Computed values

| Formula | Symmetry | System | Functional | Remark | Result | measured |
|---|---|---|---|---|---|---|
| ordered Na₀.₅Li₀.₅BC | P3̄m1 | 3/3 superlattice | PBE0@PBE | - | calculated band gap E_g 2.46 eV | - |
| V2Ru4ZnSi | P4/mmm | 1 + 1 superlattice | TM | doubtful: it includes the strain energy of another functional's geometry | E_form -0.53 eV per atom | - |
| TaTiSi₂ | Pmc2₁ | 2/2 superlattice | MACE-MPA-0 (machine-learned potential) | - | E_form -0.62 eV per atom | - |
| Ba₂HgSn | P4/mmm | - | PET-MAD-S 1.6 (machine-learned potential) | - | elastic stiffness constant C44 27.45 GPa; highest zone-center phonon frequency of the computed cell 121.8 cm-1; Poisson's ratio (Hill) 0.188; aggregate compressional wave velocity V_P 3.215 km/s; transverse sound velocity v_t of the polycrystalline aggregate 1.992 km/s; Debye temperature Θ_D from the average sound velocity 196.3 K | - |
| Nb₂B₃ | Cmcm | - | SevenNet-l3i5 (machine-learned potential) | - | E_form -0.75 eV per atom | - |
| CrMoP₂ | P6̄m2 | 2/2 superlattice | r²SCAN-L | - | E_form -0.50 eV per atom | - |
| LiTaFeSn | F4̄3m | - | r2SCAN | - | mass density 10.56 g/cm3; average nearest-neighbor distance 2.645 angstrom; lattice parameter along the a axis 6.108 angstrom; mean bond length at the Ta site for 8-fold coordination 2.645 angstrom | - |
| Mo2AsP | Pmm2 | 3 + 3 superlattice | PBEsol | - | electronic DOS in a window of about ±0.4 eV centered on the Fermi energy 0.443 states/eV per atom | - |
| Zn₂Si | Fm3̄m | - | r2SCAN | - | E_form 0.11 eV per atom | - |
| Ti₂Si | I4/mcm | - | r2SCAN | - | mass density 4.443 g/cm3; average nearest-neighbor distance 2.573 angstrom; lattice parameter along the a axis 6.134 angstrom; c lattice constant 4.920 angstrom; mean bond length at the Ti site for 15-fold coordination 2.978 angstrom | - |
| HfZrCu2Ga2 | P-3m1 | 1 + 1 superlattice | PBEsol | - | cell volume per atom 15.9 Å3/atom | - |
| TiNbPd₄Al₂ | P3̄m1 | 2/2 superlattice | PET-OMAD-S (machine-learned potential) | - | polycrystalline shear modulus in the Voigt-Reuss-Hill approximation 56.11 GPa; Young's modulus (Voigt–Reuss–Hill average) 151.2 GPa; Poisson's ratio (Hill) 0.347; aggregate compressional wave velocity V_P 5.404 km/s; transverse sound velocity v_t of the polycrystalline aggregate 2.615 km/s; Debye temperature Θ_D from the average sound velocity 349.5 K | - |
| InGa3PNAs2 | Pm | 2 + 2 superlattice | r2SCAN | - | cell volume per atom 20.1 Å3/atom | - |
| GdAsO4 | I41/amd | - | PBEsol | - | highest spin moment of any atom 6.883 μB | - |
| ordered Ta₂.₅Nb₂.₅Mn | Pmmm | 1/1 superlattice | r2SCAN | - | E_form 0.06 eV per atom | - |
| MnCo | Cmcm | - | vdW-DF2 | doubtful: it includes the strain energy of another functional's geometry | E_form 0.11 eV per atom | - |
| CoPdNi₆Ge₄ | P4mm | 1/1 superlattice | rSCAN | - | electronic DOS in a window of about ±0.4 eV centered on the Fermi energy 0.441 states/eV per atom | - |
| NbGeO₄ | Cmmm | 1/1 superlattice | HSE06 | - | calculated band gap E_g 0.00 eV | - |
| AgCu | R3̄m | - | PBEsol | - | calculated band gap E_g 0.00 eV | - |
| Sc₂NiRuGa₂ | Pmma | 2/2 superlattice | r2SCAN | - | cell volume per atom 15.7 Å3/atom | - |
| NbVRu₄Zn₂ | P4/mmm | 1/1 superlattice | MS-PBEl | doubtful: it includes the strain energy of another functional's geometry | E_form -0.27 eV per atom | - |
| ordered Sn₀.₅Ge₀.₅O₂ | Cmmm | - | WC | - | E_form -1.70 eV per atom | - |
| LaAuIn3 | I4mm | - | PET-OMAD-S (machine-learned potential) | - | cell volume per atom 25.0 Å3/atom | - |
| Mn2Ga2Se5 | - | sheet, two layers, parallel, Se over a deeper Se | r2SCAN | - | vacuum work function 4.06 eV | - |
| OsAl2 | Pnma | - | PBEsol | - | E_form -0.42 eV per atom | - |
| Au | P6/mmm | - | PET-OMat-S (machine-learned potential) | - | cell volume per atom 19.3 Å3/atom | Au (Fm-3m): volume = 16.96 Å³/atom (diffraction) |
| MgZrO₃ | R3c | - | SCAN | doubtful: it includes the strain energy of another functional's geometry | E_form -3.48 eV per atom | - |
| Mg4Ta2Pd3Pt3 | Pmma | 2 + 2 superlattice | PET-MAD-S 1.6 (machine-learned potential) | - | bulk modulus K 122 GPa | - |
| MnCr | P4/mmm | 3/3 superlattice | PBEsol | - | total magnetic moment per atom 0.39 μB per atom | - |
| ordered GeS₀.₅Te₀.₅ | Pm | - | r²SCAN+rVV10 | - | optical absorption threshold at 10 per micron 0.932 eV; R at 589 nm 43.53 %; extinction coefficient at 589 nm 1.306; refractive index at 193 nm 1.145; extinction coefficient at 193 nm 2.287 | - |
| AgAu | P4/mmm | 3/3 superlattice | r2SCAN | - | electronic DOS in a window of about ±0.4 eV centered on the Fermi energy 0.271 states/eV per atom | - |
| FeReAu₂Ga₄ | P2/m | 2/2 superlattice | r2SCAN | doubtful | E_form 0.01 eV per atom | - |